Calculated properties

DFT (PBEsol) run on zinc-blende Si0.5Ge0.5 finished: formation energy = 0.03 eV atom⁻¹
rev-vdW-DF2 run on PbCdSe2 (P4mm) finished: formation energy = -0.31 eV atom⁻¹
revTPSS run on KScTi2O6 (P4/mmm) (remark: doubtful) finished: average electron effective mass = 0.59 mₑ
DFT (PBEsol) run on Ba2TiSnO6 (P4/mmm) finished: atomic volume = 13.3 Å^3/atom
PBE+D3(BJ) run on WVS2Se2 (P-6m2) finished: net magnetization = 0.14 μB per atom
HSE06@PBE run on strontium aluminum tantalate (P4/mmm) finished: calculated bandgap = 2.98 eV
DFT (PBE) run on wurtzite indium antimonide (P63mc) finished: frequency of the lowest Γ-point optical mode (negative values denote imaginary frequencies) = 30.18 cm⁻¹
SevenNet-0 (machine-learned potential) run on Zr6C5N (P-3m1) finished: formation energy = -1.02 eV atom⁻¹
PW91 run on ScIn2N3 (P3m1) finished: average electron effective mass = 0.14 mₑ
PBE+U run on SrAsFeMnO6 (R3) (remark: not the ground state) finished: net magnetization = 0.80 μB per atom
DFT (PBEsol) run on ordered Sc0.5In0.5N (R-3m) finished: C13 = 102.3 GPa, C33 = 358.9 GPa, C44 = 86.13 GPa
DFT-LDA run on beta-Fe2PO5 (I41/amd) finished: density of states N(E) averaged over approximately E_F ± 0.4 eV = 0.592 states/eV per atom, maximum atom-resolved spin moment = 3.492 μB; vs lab value: Fe2PO5 (Pnma): ordered moment 4.22 μB (for Fe, the larger of two iron sites, at 12.1 K)
PET-OMAD-S (machine-learned potential) run on Nb2TaRu3 (P4/mmm) finished: K_0 = 240 GPa
MACE-MPA-0 (machine-learned potential) run on InAuO (Cmme), -0.75% biaxial strain in the (001) plane finished: strain-induced change in total energy = 0.316 meV per atom, average in-plane stress (σ_xx + σ_yy)/2 (tensile > 0) = -0.315 GPa
DFT (PBE) run on Ba2ZrTiTe6 (P-3m1) finished: density of states N(E) averaged over approximately E_F ± 0.2 eV = 0.449 states/eV per atom
DFT (PBEsol) run on tetragonal spinel lithium zinc niobate, -1% biaxial strain in the (100) plane finished: atomic volume = 10.8 Å^3/atom; vs lab value: unstrained LiZnNbO4 (P4322): volume 11.09 Å³/atom (diffraction)